CsNaPH [P3m1], at 1 GPa by QSGW -> calculated smallest direct gap 3.267 eV
ordered InAs0.5Sb0.5 [Pmn2_1] by HISS+SOC -> calculated smallest direct gap 0.171 eV; vs measured: InAs0.5Sb0.5 (alloy, zinc blende, F-43m): band gap = 0.11 eV (film, 5 K, magneto-infrared transmission)